Calculated properties

We ran DFT (PBEsol) on L11 CuNi and found that its a-axis length is 2.477 angstrom, its lattice parameter c is 12.23 angstrom, its mass per unit volume is 9.374 g/cm³ and its nearest-neighbor distance averaged over all atoms is 2.477 angstrom. When VTiO$_4$ (space group P2$_1$/c) is calculated with TPSS, the density of states N(E) averaged over approximately E$_F$ ± 0.4 eV is 0.351 states/eV per atom, the spin polarization near the Fermi level is 97.05 % and the highest spin magnetic moment among all atomic sites is 0.960 μ_B. When CaAl2HfO6 (space group Imm2) is calculated with DFT (PBE), the mass per unit volume is 5.998 g/cm³, the nearest-neighbor distance averaged over all atoms is 1.951 angstrom, the a-axis length is 5.271 angstrom, the lattice constant b is 7.495 angstrom, the lattice parameter c is 5.165 angstrom and the average distance from the Ca site to its 5 nearest neighbors is 2.358 angstrom. When Si (space group C2/m) is calculated with DFT (r2SCAN), the Hill-averaged shear modulus G$_H$ is 58.88 GPa, the E$_{VRH}$ is 144.4 GPa, the ν (Hill average) is 0.226, the Vickers hardness (empirical model) is 8.890 GPa and the polycrystalline longitudinal sound velocity is 8.660 km s⁻¹. Experimentally, Si (Fd-3m) has a shear modulus of 67 GPa (polycrystal, 298 K), a Poisson's ratio of 0.279, a microindentation hardness of 1150 kgf/mm² and a longitudinal speed of sound of 8430 m/s. Experimentally, Si (phase not stated) has a Young's modulus of 160 GPa (membrane material). When Si$_4$C$_3$Ge (space group Pmm2) is calculated with GFN1-xTB (tight binding), the volume per atom is 14.6 Å³/atom. We ran DFT (PBEsol) on EuGe2-type CaSi$_2$ (ε$_{biax}$ = -2.25% in the (11-20) plane, all other strains zero) and found that its nearest-neighbor distance averaged over all atoms is 2.537 angstrom, its shortest Si–neighbor distance in the first coordination shell is 2.343 angstrom and its largest Si–ligand distance in the first coordination shell is 2.362 angstrom. When Zr$_2$SrBaO$_6$ (space group Cmmm) is calculated with DFT (PBEsol), the volume per atom is 14.3 Å³/atom. We ran DFT (PBEsol) on Ag3Cu3In2 (space group Pmm2) (-1% uniaxial strain along [100]) and found that its volume per atom is 16.5 Å³/atom. We ran DFT (PBE) on CuCdO$_2$ (space group R3m) and found that its net magnetic moment μ is 0.12 μ_B/atom. When AlGaN$_2$ (space group P3m1) is calculated with WC (remark: doubtful: it includes the strain energy of another functional's geometry), the total energy with respect to the R3m structure is -10.40 meV atom⁻¹. When α-B (space group R-3m) (+3.6% shear deformation between [1-100] and [0001]) is calculated with DFT (PBEsol), the nearest-neighbor distance averaged over all atoms is 1.720 angstrom, the shortest B–neighbor distance in the first coordination shell is 1.643 angstrom and the largest B–ligand distance in the first coordination shell is 1.993 angstrom. We ran DFT (PBE) on RhSr$_2$O$_2$S$_2$ (space group Imm2) (ε$_{biax}$ = +3% in the (001) plane, all other strains zero) and found that its net magnetic moment μ is 0.12 μ_B/atom. We ran DFT (r2SCAN) on L10 GaTi (space group P4/mmm) (remark: without LO-TO splitting) and found that its highest optical phonon frequency at Γ is 273 1/cm. We ran PBE+D3(BJ) on CuGaAsCl (space group I212121) (at 4 GPa) and found that its calculated energy gap is 0.42 eV. When B1 CdO is calculated with DFT (PBE), the polycrystalline longitudinal sound velocity is 4.895 km s⁻¹, the S-wave velocity of the polycrystalline material is 2.403 km s⁻¹ and the Debye temperature Θ$_D$ from the average sound velocity is 336.0 K. When it is measured, the Debye temperature is 255 K (NaCl structure, diffraction, divalent-ion scattering factors, X-ray Debye-Waller factors). When rock-salt CdS (space group Fm-3m) is calculated with DFT (PBEsol), the volume per atom is 19.6 Å³/atom. In experiments on CdS (F-43m), the volume is 24.81 Å³/atom (diffraction). We ran DFT (PBEsol) on RbYF4 (space group R-3m) (remark: without LO-TO splitting) and found that its highest optical phonon frequency at Γ is 452 1/cm. When TiHf$_3$S$_8$ (space group I-42m) (under an applied pressure of 9 GPa) is calculated with DFT (PBE), the calculated energy gap is 0.53 eV. We ran DFT (PBE) on HfTiCN (space group P3m1) and found that its volume per atom is 11.5 Å³/atom. When ZnGaAlO4 (space group Imma) (+4.5% biaxial strain in the (100) plane) is calculated with DFT (r2SCAN), the largest O–ligand distance in the first coordination shell is 2.062 angstrom and the strain perpendicular to the (100) plane is -2.586 %. When MnP$_2$O$_7$ (space group P6$_3$/m) (magnetic moments reversed on every other (0001) plane) is calculated with DFT (PBEsol), the net magnetic moment μ is 0.00 μ_B/atom. We ran DFT (r2SCAN) on Cd$_3$MgS$_2$Se$_2$ (space group P3m1) and found that its Debye temperature Θ$_D$ from the average sound velocity is 213.8 K. When NiCo$_3$Si$_8$ (space group I4/mmm) ((001) biaxial strain, ε = +2.25%) is calculated with DFT (PBEsol), the strain perpendicular to the (001) plane is -2.459 %. We ran DFT (PBE) on Au (space group Fm-3m) and found that its bulk modulus B is 130 GPa. In the lab, it shows a bulk modulus of 166 GPa (fcc).